{"compound": "K2O3Zn", "space_group": "Cmc21", "method": "r2SCAN", "enthalpy of formation [eV per atom]": -1.19}
{"compound": "Ca3Ga3As4", "space_group": "P-3m1", "method": "r2SCAN", "enthalpy of formation [eV per atom]": -0.70}
{"compound": "Al3SbTb6", "space_group": "Pmc21", "method": "r2SCAN", "enthalpy of formation [eV per atom]": -0.56}
{"compound": "FeCoRhSbAs4", "space_group": "Pc", "method": "r2SCAN+rVV10", "enthalpy of formation [eV per atom]": -0.27}
{"compound": "ferric titanate", "space_group": "Cmc21", "method": "r2SCAN+U", "enthalpy of formation [eV per atom]": -2.13, "measured": "Fe2TiO5 (pseudobrookite, Cmcm): formation enthalpy -1753.5 kJ/mol (298 K)"}
{"compound": "In2Mo3N6", "space_group": "P63/mcm", "system": "spin-unpolarized", "method": "r2SCAN", "enthalpy of formation [eV per atom]": -0.33}
{"compound": "Co2Sn2ThY", "space_group": "P4/nmm", "method": "r2SCAN", "enthalpy of formation [eV per atom]": -0.48}
{"compound": "Fe2O3SeSi", "space_group": "P-1", "method": "r2SCAN+rVV10", "enthalpy of formation [eV per atom]": -1.75}
{"compound": "As3Pd5", "space_group": "C2/c", "method": "r2SCAN+rVV10", "enthalpy of formation [eV per atom]": -0.30}
{"compound": "MnNb3Se8", "space_group": "R3m", "method": "r2SCAN+rVV10", "enthalpy of formation [eV per atom]": -0.88}
{"compound": "HfGeF8", "space_group": "P6222", "method": "r2SCAN+rVV10", "enthalpy of formation [eV per atom]": -3.31}
{"compound": "BeN2Ti", "space_group": "P-4m2", "method": "r2SCAN+rVV10", "enthalpy of formation [eV per atom]": -1.39}
{"compound": "Cu2RuS3", "space_group": "P1", "method": "r2SCAN+rVV10", "enthalpy of formation [eV per atom]": -0.42}
{"compound": "sodium aluminum hydride", "space_group": "Imma", "method": "r2SCAN", "enthalpy of formation [eV per atom]": -0.19, "measured": "NaAlH4 (I41/a): formation enthalpy -115.5 kJ/mol (298 K)"}
{"compound": "Ba4CoFeN4", "space_group": "P21/m", "method": "r2SCAN", "enthalpy of formation [eV per atom]": -0.58}
{"compound": "Nb2S3", "space_group": "Pnnm", "method": "r2SCAN+rVV10", "enthalpy of formation [eV per atom]": -1.35}
{"compound": "Li6O2(O2)", "space_group": "C2/m", "method": "r2SCAN", "enthalpy of formation [eV per atom]": -1.75}
{"compound": "triuranium silicide", "space_group": "P42/mmc", "system": "spin-unpolarized", "method": "r2SCAN", "enthalpy of formation [eV per atom]": 0.04, "measured": "U3Si (I4/mcm): formation enthalpy -100 kJ/mol (fluorine bomb calorimetry)"}
{"compound": "GeOS4V3", "space_group": "P-1", "method": "r2SCAN+rVV10", "enthalpy of formation [eV per atom]": -1.21}
{"compound": "TiP2TeSe5", "space_group": "Cc", "method": "r2SCANh", "enthalpy of formation [eV per atom]": -0.49}
{"compound": "Mn2Co4RhGa8", "space_group": "P4/mmm", "method": "r2SCAN", "enthalpy of formation [eV per atom]": -0.22}
{"compound": "InNb2Sn", "space_group": "P-6m2", "method": "r2SCAN", "enthalpy of formation [eV per atom]": 0.01}
{"compound": "CuFeMgO3", "space_group": "P4/nmm", "method": "r2SCAN+U", "enthalpy of formation [eV per atom]": -1.70}
{"compound": "MgNb2Ti", "space_group": "Pm", "method": "r2SCAN", "enthalpy of formation [eV per atom]": 0.02}